DFT results

Within DFT-PBE, a 2D sheet of ReVS4 is found to have an average nearest-neighbor distance ⟨d_NN⟩ of 2.355 Å, a distance between the outermost atomic planes of 3.058 Å, a cell parameter a of 3.127 Å, a cell length b of 5.432 Å and an average distance from the V site to its 6 nearest neighbors of 2.353 Å.
Within PET-OMat-S+D3(BJ) (machine-learned potential), monoclinic Al3In3P4As2 in Cm ((010) biaxial strain, ε = -0.8%) is found to have an E_strain of 1.214 meV atom⁻¹ and a direction-averaged in-plane stress σ_ip (positive for tension) of -1.049 GPa.
orthorhombic Co4HfAs2 in Pmn21 was studied in DFT-PBE, where its cell parameter a equals 3.706 Å, its cell length b equals 7.052 Å and its length of lattice vector c equals 7.049 Å.
Cu3N in Pm-3m (-3.6% uniaxial strain along [001], other dimensions held) was studied in DFT-PBEsol, where its E_strain equals 19.12 meV atom⁻¹ and its σ (uniaxial, tension positive) equals -12.15 GPa.
rhombohedral AlTi3N4 in R-3m was studied in MACE-MPA-0 (machine-learned potential) (remark: without LO-TO splitting), where its highest optical phonon frequency at Γ equals 713 cm-1.
half-Heusler BiPtLa was studied in SevenNet-0 (machine-learned potential), where its ΔH_f equals -1.06 eV atom⁻¹.
Within PET-OMat-S (machine-learned potential), rhombohedral PdCo in R-3m ([0001] axis strained by +2.25%, remaining dimensions unchanged) is found to have an E_strain of 6.187 meV atom⁻¹ and a σ (uniaxial, tension positive) of 6.436 GPa.
Within DFT-PBE, tetragonal SrHfO3 in I4/mcm (+4.5% biaxial strain in the (001) plane, other dimensions held) is found to have a direction-averaged in-plane stress σ_ip (positive for tension) of 12.60 GPa.
trigonal ZrSSe in P3m1 (+2.4% strain applied along the [11-20] axis) was studied in PET-OMAD-S+D3(BJ) (machine-learned potential), where its volume equals 21.8 Å³/atom.
cristobalite-type BAsO4 in I-4 (+1.5% biaxial strain in the (110) plane) was studied in PET-OMat-S (machine-learned potential), where its volume equals 12.3 Å³/atom. When unstrained BAsO4 (I-4) is measured, the volume is 11.26 Å³/atom (diffraction).
rhombohedral Ga3InO6 in R-3 was studied in mBJ, where its computed direct gap E_g,dir equals 4.211 eV. In experiments on In0.5Ga1.5O3 (alloy, monoclinic beta-Ga2O3 type (dominant), C2/m), the band gap is 4.55 eV (film).
Sb3B5N8 in P3m1 was studied in PBE+D3(BJ), where its volume equals 11.6 Å³/atom.